Computed values

Crystal, Space group, System, Theory, Remark, Result, expt.
InBP₂, R3m, -, revPBE, doubtful: the gap is so narrow that the bands may be crossed or inverted, computed E_g^dir 0.220 eV, -
Al₄TeSe₂S, P3m1, -, PBE+D3(BJ), -, second-order elastic constant C13 9.90 GPa; second-order elastic constant C33 36.64 GPa; second-order elastic constant C44 9.01 GPa, -
Cu3Au-type PdCu₃, -, started as P4/mmm (form 2), PBE, -, "near-Fermi-level density of states (DOS, window half-width ≈ 0.2 eV) 0.369 states/eV per atom; relative energy E_rel vs. the P4/mmm (form 1) polymorph 3.14 meV atom⁻¹", -
ordered Ga₀.₅Al₀.₅N, P3m1, -, r2SCAN, doubtful: it includes the strain energy of another functional's geometry, enthalpy of formation -1.17 eV/atom, -
LiFeS₂, C2/m, -, PBEsol, doubtful, "near-Fermi-level density of states (DOS, window half-width ≈ 0.4 eV) 0.724 states/eV per atom", -
rubidium iodide, Fm-3m, on the lattice of KI, GW (G₀W₀@LDA), -, computed bandgap energy 6.08 eV, "unstrained RbI (rock salt, Fm-3m): band gap 6.3 eV (mostly low-temperature values)"
Mn₆Cd₂CN, P4/mmm, -, PET-OMat-S (machine-learned potential), -, lowest q = 0 optical phonon frequency ν_opt (minus sign if imaginary) 99.56 cm-1, -
Al₄P₃N, P-43m, -, SevenNet-l3i5 (machine-learned potential), -, enthalpy of formation -0.67 eV/atom, -
3R-MoSSe, R3m, -, LDA, -, computed E_g^dir 1.669 eV, -
ordered W₀.₂₅Mo₀.₇₅S₂, Pmm2, -2.4% biaxial strain in the (010) plane, HSE06@PBE, -, computed bandgap energy 1.34 eV, -
NbMo₂N₃, P-6m2, -1% biaxial strain in the (10-10) plane, r2SCAN, -, lattice parameter c 17.02 angstrom; calculated density 8.906 g/cm^3; mean NN distance 2.178 angstrom; shortest center-to-vertex distance in the Nb coordination polyhedron 2.207 angstrom; longest Nb–neighbour distance in the first coordination sphere 2.214 angstrom; ε_zz (z normal to the (10-10) plane) 0.886 %, -
SnSi2Ge3, C222, "+2% biaxial strain in the (001) plane, other dimensions held", PBEsol, doubtful, strain energy E_s 8.866 meV atom⁻¹, -
Sn, Fd-3m, at 8 GPa, PET-MAD-S 1.6 (machine-learned potential), -, Hill-averaged shear modulus G_H 11.66 GPa; VRH Young's modulus 33.29 GPa; second-order elastic constant C11 84.94 GPa; second-order elastic constant C12 73.07 GPa; second-order elastic constant C44 18.27 GPa, "Sn (Fd-3m) at ambient pressure: C11 69 GPa (semiconducting form), C44 36.2 GPa (semiconducting form); Sn (I41/amd) at ambient pressure: shear modulus 18 GPa; Sn (diamond, Fd-3m) at ambient pressure: C12 29 GPa; Sn (β, I41/amd) at ambient pressure: Young's modulus 50 GPa"
Cd2SeTe, Pmn21, +4.5% shear strain between [001] and [100], HSE06@PBE, -, computed E_g^dir 0.998 eV, -
MgZn₂Se₃, Imm2, -, LDA, -, mean atomic volume 22.9 Å³ per atom, -
SnSSe, P3m1, -, PBE+D3(BJ), -, bulk modulus K 34 GPa, -